When Ba2As [I4/mmm] is calculated with r2SCAN, the lattice parameter along the a axis is 5.030 Å and the c-axis lattice parameter is 18.02 Å. Measurements on it find a = 5.13, c = 17.36 Å (diffraction). We ran PET-OMat-S (machine-learned potential) on CsKSiH6 [F-43m] and found that its frequency of the lowest Γ-point optical mode (negative values denote imaginary frequencies) is 74.87 cm^-1. We ran rev-vdW-DF2 on Sn2Pb2TeSe3 [Cm] (remark: doubtful: the cell and its end members may not have kept one structure) and found that its mixing energy relative to PbSnSe2 and PbSnTe2 in the P21/m structure is 27.87 meV per atom. When neutral In_As (next to 4 In) in GaIn7P6As2 [Pm] (32-atom host supercell) is calculated with r2SCAN, the theoretical HOMO-LUMO gap is 0.000 eV. When a (100) slab of V3SrO8 [C2/m] (12.9 Å thin film) is calculated with r2SCAN, the average distance from each atom to its closest neighbor is 1.752 Å, the film thickness (nucleus to nucleus) is 12.61 Å and the minimum interatomic distance is 1.573 Å. We ran HISS on a (100) slab of Al4GaPSb4 [Imm2] (6.4 Å thin film) and found that its electron affinity is 4.79 eV. When the (110) surface of VRuRhZn [F-43m] (8.4 Å film) is calculated with r²SCAN+SOC, the surface formation energy is 2.49 J m⁻². We ran optPBE-vdW on Sn6V6Hf [P6/mmm] and found that its electronic DOS in a window of about ±0.4 eV centered on the Fermi energy is 0.676 states/eV per atom. When In_Sn in Sn2Tl2S3 [C2/c] (1-in-8 replacement) is calculated with r2SCAN, the theoretical widest DOS gap near the Fermi level E_F is 0.540 eV and the theoretical HOMO-LUMO gap is 0.540 eV. When the (11-20) surface of YAgOSe [R-3m] (7.9 Å film) is calculated with PBEsol, the surface formation energy is 0.55 J m⁻². We ran Stillinger-Weber (force field) on Hg4CdSe3Te2 [Imm2] and found that its G_Hill is 17.93 GPa, its VRH Young's modulus is 47.76 GPa, its Poisson's ratio (Voigt–Reuss–Hill average) is 0.332, its polycrystalline P-wave velocity is 3.038 km/s, its polycrystalline transverse sound velocity is 1.524 km/s and its Debye temperature (elastic) is 163.3 K. We ran HSEsol+SOC on Bi2AgO3F [P21/m] and found that its theoretical band-gap energy is 2.59 eV. We ran SOGGA on W2Mo2GeSi7 [P4mm] and found that its electronic DOS in a window of about ±0.4 eV centered on the Fermi energy is 0.145 states/eV per atom. When Ni2Cu3Ti [R3m] is calculated with r2SCAN, the density is 8.208 g/cm³, the average distance from each atom to its closest neighbor is 2.455 Å, the lattice parameter along the a axis is 4.656 Å, the c-axis lattice parameter is 11.50 Å, the average bond length from Cu to its 6 closest atoms is 2.333 Å and the average bond length from Ni to its 6 closest atoms is 2.532 Å. When FeCrVSi [F-43m] is calculated with rMS-RPBEl, the theoretical band-gap energy is 0.00 eV. When neutral N_i in Ag4Pt3 [R3] (28-atom simulation cell, Ag-rich chemical potentials) is calculated with r²SCAN+SOC (remark: doubtful: it includes the strain energy of another functional's geometry), the E_f is 2.35 eV.